Calculated properties

Cd5 O1 Te4 (space group I-4m2, no. 119), at 2 GPa
functional: PET-OMat-S (machine-learned potential)
volume per atom: 29.8 Å3/atom

Al2 B1 In1 N4 (space group P2/m, no. 10)
functional: DFT (PBEsol)
volume per atom: 9.2 Å3/atom

As2 Hf1 Sn2 Zr3 (space group P3m1, no. 156)
functional: r2SCAN+SOC
volume per atom: 22.2 Å3/atom

HP3-SiS2, at 1.5 GPa
functional: DFT (PBEsol)
volume per atom: 20.6 Å3/atom
lab value: SiS2 (I-42d) at ambient pressure: volume = 21.34 Å³/atom (diffraction)

Ce1 In1 Rh1 (space group P-62m, no. 189), biaxially strained by -0.75% in the (0001) plane
functional: PET-OMat-S (machine-learned potential)
volume per atom: 22.0 Å3/atom

Li5 P1 S1 (space group P4/mmm, no. 123)
functional: vdW-DF3-opt2
volume per atom: 14.0 Å3/atom

Cu3 Ga2 Sb1 (space group P4/mmm, no. 123)
functional: OFR2
volume per atom: 15.4 Å3/atom

pyrite-type PdSe2
functional: r2SCAN+SOC
volume per atom: 20.2 Å3/atom
lab value: PdSe2 (Pbca): volume = 21.20 Å³/atom (diffraction)

Al3 Ru1 (space group P63/mmc, no. 194)
functional: DFT (PBEsol)
volume per atom: 15.2 Å3/atom

Hf3 Si4 Ta4 Ti1 (space group Amm2, no. 38), biaxially strained by +2% in the (001) plane
functional: MACE-MPA-0 (machine-learned potential)
volume per atom: 17.4 Å3/atom

Ag1 Hf1 W1 (space group P4/nmm, no. 129)
functional: r2SCAN+SOC
volume per atom: 17.9 Å3/atom

CaAgGa3 (space group I-4m2)
functional: OFR2
volume per atom: 19.3 Å3/atom

Mg5 Se4 Te2 Zn1 (space group P3m1, no. 156)
functional: HSE06 hybrid DFT
volume per atom: 28.0 Å3/atom

Ag3 V1 (space group Pm-3m, no. 221)
functional: DFT (PBEsol)
volume per atom: 16.5 Å3/atom

Hf1 O1 S1 (space group P213, no. 198), -3% [001] uniaxial strain
functional: PET-OMat-S (machine-learned potential)
volume per atom: 15.2 Å3/atom

O6 Sb1 Y1 Zn2 (space group R3, no. 146)
functional: optB88-vdW
volume per atom: 12.3 Å3/atom